Task: estimate the r2SCAN meta-GGA result for MgY3Zn4 (#166).
Answer: near-Fermi-level density of states (DOS, window half-width ≈ 0.4 eV) 0.565 states/eV per atom

Q: What does DFT (PBEsol) give for a neutral Ag vacancy (site 1 of 5) in Ag5Cu4 (#107) (36-atom cell, Ag-rich) (remark: doubtful: it relaxed to a cell whose proportions differ from the given one's by over 8%)?
A: The defect formation enthalpy ΔHf is 0.91 eV.

Task: estimate the r2SCAN meta-GGA result for a (100)-oriented Cd5SeTe4 surface (#119) (6.8 Å film).
Answer: calculated band-gap energy 1.68 eV
Experimentally, bulk Cd5SeTe4 (alloy, F-43m) has a band gap of 1.43 eV (photoluminescence).

Task: estimate the PET-MAD-S 1.6 (machine-learned potential) result for the (110) surface of AuAg4 (I4/m) (4.5 Å film).
Answer: surface energy γ 1.13 J m⁻²

Task: estimate the r2SCAN meta-GGA result for a (010)-oriented MnP2Rb2S6 surface (#14) (12.2 Å film).
Answer: electron affinity χ 2.31 eV

Task: estimate the HSE06 hybrid DFT result for a neutral S vacancy (site 2 of 7) in In2Sn3S7 (P21/m) (48-atom cell).
Answer: calculated max. energy gap near EF 1.203 eV and calculated energy of the lowest unoccupied state relative to the highest occupied state 1.203 eV

Task: estimate the vdW-DF-C09 result for a neutral Te-on-Cd antisite (site 3 of 4) in Cd2Se3TeZn2 (#6) (32-atom cell, from the pure elements) (remark: doubtful: it includes the strain energy of another functional's geometry).
Answer: defect formation enthalpy ΔHf 2.70 eV

Q: What does r2SCAN+rVV10 give for a (001)-oriented AlPd2 surface (#62) (11.7 Å film)?
A: The near-Fermi-level density of states (DOS, window half-width ≈ 0.2 eV) is 0.393 states/eV per atom.

Task: estimate the optPBE-vdW result for a neutral Mo-on-Al antisite (next to 8 Al and 4 Mo) in Mo4NiCuAl10 (Pmmm) (32-atom cell, from the pure elements) (remark: doubtful: it includes the strain energy of another functional's geometry).
Answer: defect formation enthalpy ΔHf 1.26 eV

Q: What does DFT-LDA give for Al-site Si (next to 12 Al) in Al7Ni (#225) (1 in 28)?
A: The near-Fermi-level density of states (DOS, window half-width ≈ 0.4 eV) is 0.418 states/eV per atom.

Q: What does DFT (PBEsol) give for Al6AsP5 (#8)?
A: The compression modulus is 84 GPa.

Task: estimate the HSE06 hybrid DFT result for a neutral Au vacancy in AuN3Zr4 (#194) (48-atom cell, from the pure elements) (remark: doubtful: it includes the strain energy of another functional's geometry).
Answer: defect formation enthalpy ΔHf 2.00 eV

Q: What does r2SCAN meta-GGA give for Au10HfTiZn8 (#139)?
A: The mean atomic volume is 16.1 Å³ per atom.

Q: What does HSE06 hybrid DFT give for Zr8Rh (I4/mmm)?
A: The E_form is -0.09 eV/atom.

Task: estimate the r2SCAN meta-GGA result for Ba2Bi2SY2 (#139).
Answer: near-Fermi-level density of states (DOS, window half-width ≈ 0.2 eV) 0.973 states/eV per atom

Task: estimate the HSE06+D3(BJ) result for a sheet of IrNi3Se8 (P-3m1) (3 layers).
Answer: calculated band-gap energy 0.00 eV

Task: estimate the r2SCAN meta-GGA result for a neutral Al vacancy (site 2 of 2) in Al4Co2CuNi (#38) (32-atom cell).
Answer: mean outward displacement of first-shell atoms from the defect site -0.031 Å and largest host-atom relaxation distance 0.185 Å

Q: What does HISS give for Au3Pt5Ti (#44)?
A: The near-Fermi-level density of states (DOS, window half-width ≈ 0.4 eV) is 0.382 states/eV per atom.

Task: estimate the HSEsol result for a (111)-oriented BIr6Zr2 surface (#225) (4.6 Å film).
Answer: near-Fermi-level density of states (DOS, window half-width ≈ 0.2 eV) 0.291 states/eV per atom

Q: What does DFT (PBEsol) give for a neutral Ca-on-Al antisite (5-fold site) in Ca2MgZn4Al3 (P-4m2) (30-atom cell)?
A: The near-Fermi-level density of states (DOS, window half-width ≈ 0.4 eV) is 0.447 states/eV per atom.

Task: estimate the PET-MAD-S 1.6 (machine-learned potential) result for Ge5Sc10Ta (#38) (middle pair).
Answer: binding energy Eb of the defect pair (negative for attraction) 0.410 eV

Task: estimate the vdW-DF-cx result for S4Se2Sn2Ta (#8) (remark: doubtful: it includes the strain energy of another functional's geometry).
Answer: E_form -0.64 eV/atom

Q: What does DFT (PBEsol) give for a neutral As-on-Ga antisite (site 1 of 4) in Ga3NAs2 (Pmm2) (24-atom cell, from the pure elements)?
A: The defect formation enthalpy ΔHf is 1.33 eV.

Q: What does HSE12s give for P substituting for Cu in spinel GeCu2O4 (I41/amd) (1 in 8)?
A: The calculated max. energy gap near EF is 0.282 eV, the calculated energy of the lowest unoccupied state relative to the highest occupied state is 0.282 eV, the net μ_spin per cell is 0.000 Bohr magnetons and the largest local magnetic moment (spin contribution) is 0.837 Bohr magnetons.